Formula & Space group & Case & Functional & Remark & Result & measured \\
\hline
SnSSe & Cm & biaxially strained by -1% in the (001) plane & r²SCAN+D3(BJ) & doubtful: the k-points may have missed a band edge, or a crossing of bands & me* 0.37 mₑ & - \\
AgAu2Sb2 & I4/mmm & - & DFT (PBE) & - & density of states N(E) averaged over approximately EF ± 0.2 eV 0.478 states/eV per atom & - \\
PbSnCs2I6 & P4/m & - & HSE06@PBE & - & calculated smallest valence-to-conduction band gap at the same k-point 1.517 eV & CsPb0.5Sn0.5I3 (alloy, Pnma): band gap 1.34 eV (film, optical absorption) \\
SnHfS4 & P-3m1 & - & r²SCAN+rVV10 & - & me* 0.45 mₑ & - \\
InGa2P3 & Cm & +1.5% uniaxial strain along [100] & DFT (PBE) & - & me* 0.12 mₑ & - \\
Bi2Mg2Ba & P-3m1 & biaxially strained by +1.5% in the (0001) plane & PET-OMAD-S+D3(BJ) (machine-learned potential) & - & lowest optical-branch frequency at the BZ center (negative for an imaginary mode) 53.08 cm^-1 & - \\
GaIn2P3 & I-4m2 & -3% biaxial strain parallel to (110), zero out-of-plane strain & DFT (PBEsol) & - & calculated electronic band gap 1.00 eV & - \\
Fe5Co4Pd & P4/mmm & -1% biaxial strain in the (001) plane & DFT (PBE) & - & length of lattice vector a 2.769 Å; cell parameter along the c axis 15.50 Å; theoretical density 8.677 g/cm^3; average nearest-neighbour interatomic distance 2.472 Å; shortest bond length from Pd to its first coordination sphere 2.691 Å; longest Pd–neighbour distance in the first coordination sphere 2.769 Å & - \\
SnSiO4 & Cmmm & - & DFT-LDA & - & average volume per atom 9.7 Å³ per atom & - \\
Co3IrGeSi3 & R3 & - & DFT (PBEsol) & - & formation energy per atom -0.59 eV per atom & - \\
MnNa4SiF12 & R-3m & - & DFT-LDA & doubtful: it includes the strain energy of another functional's geometry & formation energy per atom -3.00 eV per atom & - \\
VHfO4 & - & atomically thin sheet & DFT (PBEsol) & - & formation energy per atom -2.77 eV per atom & - \\
RuCoNa2O4 & C2/m & biaxially strained by +0.8% in the (100) plane & DFT (PBE) & - & longest Co–neighbour distance in the first coordination sphere 2.157 Å; strain perpendicular to the (100) plane -0.580 % & - \\
PtZn & P4/mmm & on the lattice of NiZn & PET-OMAD-S (machine-learned potential) & - & bulk modulus B0 503 GPa & - \\
GeSi2O6 & C2 & [100] axis strained uniaxially by +2.4% & DFT (PBEsol) & - & me* 0.53 mₑ & - \\
Pt3RuZr4Si4 & Pm & [010] axis strained uniaxially by +1% & SevenNet-0 (machine-learned potential) & - & strain energy 0.407 meV/atom; tension-positive uniaxial stress 0.762 GPa & - \\
TaLaCa2N4 & I-4m2 & at 6 gigapascals & WC & - & average volume per atom 13.6 Å³ per atom & - \\
InScO3 & R32 & [1-100] axis strained uniaxially by +1% & HSE06 hybrid DFT & - & calculated electronic band gap 4.47 eV & - \\
AlLuBi2O6 & P4/mmm & - & r2SCAN meta-GGA & - & formation energy per atom -2.01 eV per atom & - \\
cubic perovskite lead metastannate & - & - & GW (G₀W₀@PBEsol) & - & calculated electronic band gap 2.14 eV & PbSnO3 (Fd-3m): band gap 2.8 eV (powder, UV-vis diffuse reflectance) \\
HZO & P21/m & +2% biaxial strain parallel to (001), zero out-of-plane strain & DFT (PBEsol) & - & average nearest-neighbour interatomic distance 2.062 Å; shortest bond length from Hf to its first coordination sphere 2.050 Å; longest Hf–neighbour distance in the first coordination sphere 2.070 Å & - \\
SiCO4 & Cmmm & at 8 gigapascals & PBE+D3(BJ) & - & length of lattice vector a 5.850 Å; b 5.974 Å; cell parameter along the c axis 2.439 Å; theoretical density 4.055 g/cm^3; average nearest-neighbour interatomic distance 1.633 Å; shortest bond length from O to its first coordination sphere 1.592 Å & - \\
AlSb2AsTe5 & P3m1 & - & rev-vdW-DF2 & doubtful & density of states N(E) averaged over approximately EF ± 0.2 eV 0.178 states/eV per atom & - \\
gahnite (zinc aluminate) & - & biaxially strained by -1.2% in the (001) plane & r2SCAN meta-GGA & - & me* 0.37 mₑ & - \\